crystal; space group; theory; remark; result; observed
orthorhombic Na₄In₂H; Pmmn; r²SCAN+rVV10; -; average volume per atom 24.6 Å3/atom; -
tetragonal Cu₃AuB₄Se₈; P-4; r²SCAN; -; average volume per atom 17.5 Å3/atom; -
monoclinic Mg(SCN)₂; C2/m; r²SCAN; -; net magnetization 0.00 Bohr magnetons per atom; -
triclinic Sr₃Ru(CN)₄; P-1; r²SCAN+rVV10; -; "density 3.79 g cm⁻³; energy relative to competing phases 87 meV atom⁻¹; atomisation energy per atom 5.85 eV atom⁻¹"; -
β-NiZn; Pm-3m; r²SCAN; -; average volume per atom 11.6 Å3/atom; volume 12.30 Å³/atom (diffraction)
triclinic Hg₃HfCl₆; P-1; the Bethe-Salpeter equation (on r²SCAN's bands); -; "BSE binding energy of the lowest singlet exciton 0.395 eV; energy of the first bright exciton relative to the lowest singlet exciton 0.000 meV; total oscillator strength per unit volume of the lowest-energy bright exciton 3.70 per nm³; first bright exciton's oscillator strength in its most strongly absorbed polarisation 11.1 per nm³; singlet–triplet exchange splitting of the lowest exciton 436.2 meV"; -
trigonal TeS; P3₂21; r²SCAN; -; average volume per atom 31.0 Å3/atom; -
Pb3Zn17S17; P3m1; r²SCAN; -; "flat-surface solar absorptance 73 %; daylight transmittance at a film thickness of 200 nm 2 %; ratio of the two largest principal plasma energies (smaller/larger) 1; reflectivity at 555 nm 20 %; negative of the ratio of the real to the imaginary part of the permittivity at 555 nm 0.00; absolute reflectance anisotropy between polarizations at 555 nm 7 points"; -
Zr6CoSb2; P-62m; PBEsol; -; 300 K nanowire resistivity for a square cross section 8 nm on a side 28.8 μΩ·cm; -
trigonal CdSb₂Po₂Br₄; P3m1; HSE06+D3; -; net magnetization 0.00 Bohr magnetons per atom; -
tetragonal HfAl₇; P4/mmm; r²SCAN+rVV10; -; net magnetization 0.00 Bohr magnetons per atom; -
hexagonal YZn₃N₃; P6₃/m; a calculation of effective masses (r²SCAN on HSE06's structure, without spin-orbit coupling); -; "⟨m_h*⟩ 0.41 m_0; electron effective mass for density of states calculations 0.25 m_0; smallest principal value of the conduction-band effective mass tensor 0.20 m_0; heaviest principal electron mass 0.31 m_0; CB to CB+1 separation ΔE at the CBM k-point 0.78 eV; valence-band DOS effective mass 0.62 m_0"; -
cubic PdAsSe; P2₁3; r²SCAN+rVV10, for the best-conducting or the mean polarisation; above a zero of ε1 at 1.11 eV that is too damped to count; energy of the lowest-lying plasmon mode for the most conducting or the mean polarization 20.02 eV; -
orthorhombic CsPbPS₄; Pnma; r²SCAN+rVV10; -; "density 4.30 g cm⁻³; energy relative to competing phases -50 meV atom⁻¹; atomisation energy per atom 3.68 eV atom⁻¹"; -
monoclinic K₂Si₂O₅; Cc; r²SCAN+rVV10; -; E_form -2.77 eV atom⁻¹; K2Si2O5 (phase not stated): formation enthalpy -593.5 kcal/mol (298 K, crystalline, from the elements)
tetragonal Hf₄PtAg; P4/mmm; r²SCAN; -; E_form -0.45 eV atom⁻¹; -
cubic Li₂AuAl; F-43m; r²SCAN; -; net magnetization 0.00 Bohr magnetons per atom; -
orthorhombic SrNi₂P₄; Fddd; r²SCAN; -; "maximum zone-center phonon frequency without the nonanalytic correction 447 1/cm; frequency of the lowest-lying optical mode 79 1/cm; ν(Sr) for oscillation in unison with its own images 116 1/cm"; -
trigonal KLiAl₂Sb₂; P3m1; r²SCAN; -; "m_h* along the heaviest direction 1.13 m_0; valence-band DOS effective mass 1.16 m_0; separation ΔE between the top valence band and the next lower band at the hole band edge 0.84 eV; smallest energy separation to the next band among states near the valence band maximum 0.68 eV"; -
Sn3PF3; R3c; r²SCAN; -; "density 5.04 g cm⁻³; energy relative to competing phases 207 meV atom⁻¹; atomisation energy per atom 3.60 eV atom⁻¹"; -
Th4Sb3; I-43d; r²SCAN; -; "density 9.92 g cm⁻³; atomisation energy per atom 5.38 eV atom⁻¹; electronic density of states at the Fermi level N(E_F) 0.812 per eV per atom"; -
AgInSiTe4; I-4; at 0 K, r²SCAN+rVV10; -; "largest linear electro-optic coefficient at constant strain 7.40 pm/V; maximum n³r (clamped) 221.3 pm/V; constant-strain n³r normalised by the permittivity along the field for the most favourable direction 18.71 pm/V"; -
tetragonal Li₂SrF₄; I422; r²SCAN; -; net magnetization 0.00 Bohr magnetons per atom; -
tetragonal Ra₂HfO₄; I4/mmm; r²SCAN; -; average electron effective mass 0.56 m_0; -